We ran PET-OMAD-S (machine-learned potential) on trigonal InGa5Al3Sb3As6 (P31m, trigonal) and found that its volume is 25.2 Å³/atom.
When rhombohedral ordered ZrPtGe0.5Si0.5 (R3m, rhombohedral) is calculated with PBE, the volume is 19.5 Å³/atom.
We ran PBEsol on rhombohedral GaInO3 (R-3, rhombohedral) and found that its volume is 11.2 Å³/atom. In experiments on GaInO3 (P63/mmc), the volume is 11.42 Å³/atom (diffraction).
When orthorhombic Ta2NbSi6 (C222, orthorhombic) is calculated with PBEsol, the volume is 14.4 Å³/atom.
We ran PBE on dhcp Al (P63/mmc) and found that its volume is 16.5 Å³/atom. When Al (Fm-3m) is measured, the volume is 16.41 Å³/atom (diffraction).
We ran PBEsol on m-ZrO2 and found that its volume is 11.6 Å³/atom. Measurements on ZrO2 (P21/c) find a volume of 11.73 Å³/atom (298 K, diffraction).
We ran MACE-MPA-0 (machine-learned potential) on hexagonal ThAl3 (P63/mmc, hexagonal) and found that its volume is 21.0 Å³/atom.
We ran PBE+D3 on tetragonal LiSbSe2 (P4/nmm, tetragonal) and found that its volume is 24.2 Å³/atom.
When SnSiO4 (C2) is calculated with SevenNet-0 (machine-learned potential), the volume is 19.8 Å³/atom.
When monoclinic MgSb2 (P21/m, monoclinic) is calculated with PBEsol, the volume is 25.9 Å³/atom.
We ran PBE on cuprite Cu2O and found that its volume is 13.2 Å³/atom. As measured, it has a volume of 12.97 Å³/atom (diffraction).
When M-YTaO4 (C2/c) is calculated with MACE-MPA-0 (machine-learned potential), the volume is 12.7 Å³/atom. Experimentally, YTaO4 (P2/c) has a volume of 12.22 Å³/atom (diffraction).